Nb4SnC3 (P63/mmc) by PBEsol => ΔEf -0.6 eV/atom
MnGe2Se4 (R-3m) by r2SCAN+rVV10 => ΔEf -0.4 eV/atom
MoV15 (Pm-3m), no spin by r²SCAN => ΔEf 0.0 eV/atom
magnesium cyanamide (MgCN2) (R-3m) by HSEsol => ΔEf -0.7 eV/atom; vs observed: formation enthalpy -252.3 kJ/mol
ZnNaGe (P2_1/c) by r²SCAN => ΔEf -0.1 eV/atom
BiSb2Te3 (P-3m1) by r²SCAN => ΔEf -0.2 eV/atom
C36 Fe2Zr by r²SCAN => ΔEf -0.2 eV/atom; vs observed: Fe2Zr (Fd-3m): formation enthalpy -75 kJ/mol (give or take 0.021, at 298 K, from a review of thermodynamic studies)
NaFeO2 (P41212) by r2SCAN+U => ΔEf -1.8 eV/atom; vs observed: Na2Fe2O4 (phase not stated): formation enthalpy -1330.5 kJ/mol (298 K)
Sr14Nb6O29 (P1) by HSE06 => ΔEf -3.0 eV/atom
Cu17Sn2 (R-3m) by r²SCAN => ΔEf 0.1 eV/atom
TiGa15Bi8P8 (C2) by r2SCAN+rVV10 => ΔEf -0.2 eV/atom
CoTiAs2O6 (C2/c) by r2SCAN+U => ΔEf -1.9 eV/atom
CrK2O3 (C2/c) by r²SCAN => ΔEf -2.1 eV/atom
RbC4O3N2H4Cl (P2_1/c) by r²SCAN => ΔEf -0.8 eV/atom
Mo3U3Cs4O20 (P1) by HSE06 => ΔEf -2.6 eV/atom
CuPt-ordered Ga0.5Al0.5As (R3m) by HSE06 => ΔEf -0.5 eV/atom
La2BaTe4 (Pnma) by r²SCAN => ΔEf -2.0 eV/atom
Ga3ZnZr3 (C2/m) by r²SCAN => ΔEf -0.6 eV/atom
Zr2Ge (I4/mcm) by BEEF-vdW => ΔEf -0.7 eV/atom
Mo12Zn11PbO48 (C2) by r2SCANh => ΔEf -1.9 eV/atom
Ta15PtAg16O48 (R-3) by r²SCAN => ΔEf -2.1 eV/atom
BaMn23F48 (P1) by r2SCAN+U => ΔEf -3.0 eV/atom
In2MgN2 (R-3m) by r2SCAN+rVV10 => ΔEf -0.4 eV/atom
CaAsI (P21/m) by r²SCAN => ΔEf -1.4 eV/atom
InNiO3 (Pnma) by r²SCAN => ΔEf -1.4 eV/atom
In9Ni2Na (P6/mmm) by r2SCAN+rVV10 => ΔEf -0.1 eV/atom
hexagonal Pd2Ge by PBEsol => ΔEf -0.6 eV/atom
MnFe14Ga (Cmmm) by r²SCAN => ΔEf 0.0 eV/atom
TaSr3NaO6 (R-3c) by r²SCAN => ΔEf -3.0 eV/atom
In5Pd2Sc4 (P2/m) by r²SCAN => ΔEf -0.7 eV/atom
Sc2(CN2)3 (R-3c) by HSE06 => ΔEf -0.8 eV/atom
Cs8Mg3Sn(SeO4)8·24H2O (P-1) by r²SCAN => ΔEf -1.2 eV/atom